cubic SnZrRa2O6 in Fm-3m, No. 225 ((001) biaxial strain, ε = -1%) was studied in HSE06, where its calculated smallest direct gap equals 5.673 eV. tetragonal Ni2CdSi2 in I4/mmm, No. 139 was studied in r2SCAN, where its volume equals 14.4 Å³/atom. cubic TlAgCs2F6 in Fm-3m, No. 225 was studied in r2SCAN, where its lattice constant a equals 9.159 Å, its density equals 5.983 g/cm³, its mean distance to the nearest neighbour equals 2.416 Å and its mean distance from F to its 2 nearest neighbours equals 2.290 Å. Within MACE-MPA-0 (machine-learned potential), rhombohedral GaCdAsO in R3m, No. 160 is found to have a lowest optical phonon at the zone centre (negative if imaginary) of 50.90 cm⁻¹. NaAg2BiCl6 in R3 was studied in r2SCAN, where its volume equals 26.1 Å³/atom. SrMg2Y in P4/mmm was studied in r2SCAN, where its volume equals 31.9 Å³/atom. Within r2SCAN, cubic AlRu in P213, No. 198 is found to have a resistivity at 300 K of 56.8 μΩ cm. As measured, AlRu (Pm-3m) has a resistivity of 14.3 μΩ cm (polycrystal, 300 K, van der Pauw). Within r2SCAN, LaPdGaSn in R3m (on the lattice of LaPdGaAl) is found to have a resistivity at 300 K of 28.0 μΩ cm. Within r2SCAN, Lu2ScInGaN5 in Imm2 (remark: doubtful: the cell and its end members may not have kept one structure) is found to have an energy of mixing from Sc3InGaN5 and Lu3InGaN5 in the Imm2 structure of 8.623 meV/atom. rhombohedral ZnYPO in R-3m, No. 166 (+2.25% shear, axes [1-100] and [11-20]) was studied in HSE06, where its calculated band gap equals 1.92 eV. monoclinic Pb4STe3 in C2/m, No. 12 (+1.5% strain along [010], no Poisson relaxation) was studied in HSE06, where its calculated band gap equals 1.12 eV. Within SCAN+rVV10, monoclinic Be2Si2Bi3Sb in C2, No. 5 is found to have a volume of 26.1 Å³/atom. tetragonal B7NP6 in I-4m2, No. 119 (uniaxially strained by -1.2% along [001]) was studied in PBEsol, where its volume equals 10.6 Å³/atom. Within revPBE0, CsPbO6I in P312 is found to have a calculated band gap of 3.83 eV. rhombohedral Sr4Ba in R-3m, No. 166 was studied in LDA, where its volume equals 49.0 Å³/atom. Within AFQMC, orthorhombic Al2PSb in Pmc21, No. 26 is found to have a cohesive energy of 3.857 eV/atom. Within HSE06, hexagonal InRh3CaGe in P-6m2, No. 187 is found to have a volume of 18.5 Å³/atom. Within r2SCAN, orthorhombic Al6P5As in Pmm2, No. 25 is found to have a formation energy of -0.73 eV/atom. rhombohedral Ca2SSe in R3m, No. 160 was studied in r2SCAN, where its volume equals 25.0 Å³/atom. Within PBEsol, tetragonal AgTaSc in P4/nmm, No. 129 (remark: without LO-TO splitting) is found to have a highest zone-center phonon of 237 cm-1. orthorhombic AlMo in Pmma, No. 51 (fixed MoPt cell) was studied in rVV10, where its calculated band gap equals 0.00 eV. Within rev-vdW-DF2, tetragonal Ti2Ba3S6 in I4/mmm, No. 139 ((001) biaxial strain, ε = +1%) is found to have a magnetic moment of 0.04 μB/atom. Within r2SCAN, NiCuGe in Amm2 is found to have a lowest optical phonon at the zone centre (negative if imaginary) of 70.56 cm⁻¹. monoclinic PbSn2Ta9 in C2/m, No. 12 was studied in HSE06, where its density of states within about 0.4 eV of the Fermi level equals 0.579 states/eV per atom. Within EAM (force field), Cu (under biaxial strain of +1.5% in the (110) plane, other dimensions fixed) is found to have an energy relative to the unstrained cell of 5.070 meV/atom and a mean in-plane stress, positive in tension of 4.423 GPa. monoclinic PdRb2AsP in P21/m, No. 11 ((001) biaxial strain, ε = -1.2%) was studied in DD-RSH-CAM, where its calculated smallest direct gap equals 2.334 eV. tetragonal Au2Ca5O8 in I4/mmm, No. 139 was studied in SG4, where its hole mass (harmonic mean over directions) equals 1.545 m_e. Within PET-OMat-S (machine-learned potential), orthorhombic PdCoTi4 in Cmmm, No. 65 is found to have a lowest optical phonon at the zone centre (negative if imaginary) of 113.0 cm⁻¹. rhombohedral Sn5C3 in R3m, No. 160 was studied in r2SCAN, where its formation energy equals 0.64 eV/atom. Within r²SCAN+SOC, orthorhombic Pd3Ga3Nb2 in C222, No. 21 is found to have a volume of 15.6 Å³/atom. Within HSE06, monoclinic ZrPbO3 in P21/m, No. 11 is found to have a calculated band gap of 3.86 eV. Within r2SCAN, monoclinic LiO in C2/m, No. 12 is found to have a mean electronic relative permittivity of 2.679 and a long-wavelength refractive index (mean over directions) of 1.637.